Calculated properties

When SnGe3Si2N8 (Pm) is calculated with TPSS (remark: doubtful: it includes the strain energy of another functional's geometry), the formation energy is -0.27 eV/atom.

We ran DFT (PBE) on SrCaFeNbO6 (F-43m) (remark: doubtful: the run may have ended in a false, metastable or unconverged electronic or spin state) and found that its density of states within about 0.2 eV of the Fermi level is 0.499 states/eV per atom, its spin polarisation near the Fermi level is -32.26 % and its largest spin moment on one atom is 2.446 μB.

Experimentally, SiO2 (P3221) has a bulk modulus of 37.1 GPa (alpha-quartz, single crystal, ultrasonic). When alpha-quartz SiO2 (P3221, no. 154) is calculated with r2SCAN meta-GGA, the bulk modulus is 38 GPa.

Experimentally, Al (Fm-3m) has a volume of 16.60 Å³/atom (diffraction). When hcp Al (P63/mmc) is calculated with rSCAN, the volume is 16.1 Å³/atom.

When SnMoS2Se2 (P3m1) is calculated with PBE+D3(BJ), the lattice constant a is 3.432 Å, the lattice constant c is 12.21 Å, the density is 5.822 g/cm³, the mean distance to the nearest neighbour is 2.554 Å, the shortest distance from Sn to its first shell of neighbours is 2.567 Å and the longest distance from Sn to its first shell of neighbours is 2.691 Å.

We ran DFT (PBE) on the Pt-Pd compound PtPd2 (I4/mmm, no. 139) (uniaxial strain ∥ [100]: -1%) and found that its volume is 15.3 Å³/atom.

We ran r2SCAN meta-GGA on vanadium hafnium tantalum carbide (VHfTa2C2) (Amm2, no. 38) (under 6 GPa pressure) and found that its volume is 13.2 Å³/atom.

We ran rigid-ion Morse (force field) on Ge1 O4 Ti1 (P-4m2, no. 115) (remark: doubtful: it relaxed to a cell whose proportions differ from the given one's by over 8%) and found that its volume is 11.0 Å³/atom.

We ran DFT (PBE) on Ta2Nb2CN3 (P4/mmm) (at 4 GPa) and found that its volume is 10.8 Å³/atom.

We ran PW91 on Hg2 Mg3 S4 Se1 (R3m, no. 160) (+1% biaxial strain parallel to (0001)) and found that its calculated smallest direct gap is 0.554 eV.

We ran EAM (force field) on the Pt-Ag compound PtAg3 (Pm-3m, no. 221) (+0.75% biaxial strain parallel to (001)) and found that its volume is 16.0 Å³/atom.

We ran HSE06@PBE on Ge1 Hf1 O8 Si1 Zr1 (I-4m2, no. 119) (under uniaxial strain of +3% in the [110] direction, other dimensions fixed) and found that its calculated band gap is 6.44 eV.

We ran DFT (PBE) on Ho3Mn2Te3Se4 (P63) and found that its volume is 26.0 Å³/atom.

We ran DFT (PBE) on Au1 Na5 O2 S1 (P4/mmm, no. 123) (-0.8% biaxial strain parallel to (001)) and found that its calculated band gap is 2.01 eV.

When tantalum titanium silicide (TaTi3Si4) (Pmmm, no. 47) is calculated with PW91, the density of states within about 0.2 eV of the Fermi level is 0.604 states/eV per atom.

When Nd2V2O7 (Fd-3m) (+3% biaxial strain in the (001) plane) is calculated with DFT (PBEsol), the density is 6.259 g/cm³, the mean distance to the nearest neighbour is 2.022 Å, the shortest distance from Nd to its first shell of neighbours is 2.213 Å, the longest distance from Nd to its first shell of neighbours is 2.213 Å and the strain normal to the (001) plane is -2.571 %.